Computed values

At the HSE06@PBE level, orthorhombic tin(IV) oxide (SnO2) in No. 20 shows a calculated Eg^dir of 3.837 eV. Experimentally, SnO2 (P42/mnm) has a band gap of 3.6 eV (300 K, optical).
According to LAK, orthorhombic Zn2Cd3Mg3O8 in No. 25 (biaxial ε∥ = +1.5%, (001) plane) has a calculated Eg^dir of 1.833 eV.
At the PBE level, orthorhombic Zr2CaBaO6 in No. 38 shows a calculated Eg^dir of 3.731 eV.
At the r2SCAN level, GeSi2 in Imma shows a calculated Eg^dir of 1.179 eV.
At the PBEsol level, trigonal PbSiC2 in No. 156 (biaxial ε∥ = -3%, (0001) plane) shows a calculated Eg^dir of 0.456 eV.
At the GW (G₀W₀@PBE) level, cubic caesium iodide (CsI) in No. 225 ((001) in-plane biaxial strain of +3%, no out-of-plane cell relaxation) shows a calculated Eg^dir of 5.868 eV. Experiment gives unstrained CsI (Pm-3m) a band gap of 6.0 eV.
According to HSE06, monoclinic PtSn3Se8 in No. 12 (remark: doubtful: the step to a band edge, which was taken from another method's bands, may not hold here) has a calculated Eg^dir of 0.807 eV.
According to r2SCAN0, cubic Al3GaN4 in No. 215 has a calculated Eg^dir of 5.761 eV. Experimentally, Al0.75Ga0.25N (alloy, wurtzite, P63mc) has a band gap of 5.25 eV (film, 300 K, deep-UV photoluminescence).